Calculated properties

- Ba2SrMg2P4 in C2/m, no. 12: GAM calculated lowest direct bandgap 0.464 eV
- Pb4SnS4Se in R-3m, no. 166: BLYP+SOC (remark: doubtful: the gap is so narrow that the bands may be crossed or inverted) calculated lowest direct bandgap 0.091 eV
- CaPdO3 in P63mc, on the lattice of BaPdO3: DSH calculated lowest direct bandgap 5.110 eV
- Al6WO12 in R-3, no. 148: SCAN+rVV10 calculated lowest direct bandgap 3.610 eV
- CdSiO3 in R-3: r2SCAN-L calculated lowest direct bandgap 2.818 eV; vs measured: CdSiO3 (P21/c): band gap 5.1 eV (powder, 10 K, synchrotron UV-VUV luminescence excitation edge)
- AlBN2 in Pmc21, no. 26: DFT-PBEsol calculated lowest direct bandgap 4.542 eV
- MgAl2Se4 in P-42m: DFT-HSE06 calculated lowest direct bandgap 3.193 eV
- Pb5S3Te2 in C2/m, no. 12: DFT-HSE06 calculated lowest direct bandgap 1.044 eV